Al₃NiCo₄ (P4mm); EAM (force field) (remark: doubtful: it relaxed to a cell whose proportions differ from the given one's by over 8%); second-order elastic constant C44: 139.1 GPa; Poisson's ratio (Voigt–Reuss–Hill average): 0.314
Rb₂O₈IBr (I4̄m2); DFT (r2SCAN); crystal density: 3.669 g/cm3; length of lattice vector a: 5.718 Å; average Rb-site bond length (first coordination sphere): 3.128 Å
RaCrF6 (R-3m); DFT (r2SCAN); crystal density: 5.555 g/cm3; nearest-neighbor distance averaged over all atoms: 1.960 Å; length of lattice vector a: 7.477 Å; c: 7.261 Å; avg. NN distance at the Cr site (6 neighbors): 1.834 Å
CsLiTeBr4Cl2 (C2); sX-LDA; calculated min. direct gap: 3.178 eV
BeMgO2 (I-42d); hybrid DFT (HSE06); bulk modulus B_0: 167 GPa
Fe₂MnGe₃ (Cmmm); hybrid DFT (HSE06) (remark: doubtful; without LO-TO splitting); top zone-centre optical mode: 312 cm-1
Ir7Sn (Fm-3m); hybrid DFT (HSE06); ΔE_f: -0.02 eV/atom
hexagonal germania, under uniaxial strain of +0.75% in the [11̄00] direction; DFT (r2SCAN); V/N: 13.7 Å³ per atom; vs experiment: unstrained GeO2 (P3121): volume 13.54 Å³/atom (298 K, diffraction)
FeCo2Pd (P3m1); HSEsol; near-Fermi-level density of states (DOS, window half-width ≈ 0.2 eV): 0.446 states/eV per atom; spin polarization near the Fermi level: -51.01 %; largest local spin magnetic moment μ_spin: 3.223 μB
SnNiIr₂ (P4/mmm); hybrid DFT (HSE06); near-Fermi-level density of states (DOS, window half-width ≈ 0.2 eV): 0.500 states/eV per atom; average band velocity magnitude at E_F: 4.266 10⁵ m/s
Mg₅Cd₂S₇ (R3m); DFT (r2SCAN); effective mass of electrons: 0.29 m_e
NaCu2VS4 (P-42m); DFT (PBEsol); effective mass of electrons: 2.74 m_e
Al₂Co₃Mo₃ (R32); MACE-MPA-0 (machine-learned potential); ΔE_f: -0.09 eV/atom
Cu₃SrBa₂As₃ (R32), under uniaxial strain of +1% in the [112̄0] direction; hybrid DFT (HSE06) (remark: doubtful); calculated electronic band gap: 0.36 eV
PbSn₄ (P3̄m1), lattice fixed to that of In₄Pb; DFT (LDA); calculated electronic band gap: 0.00 eV
Se (C2/c), -0.5% biaxial strain in the (001) plane; r2SCAN+D3(BJ); effective mass of electrons: 0.77 m_e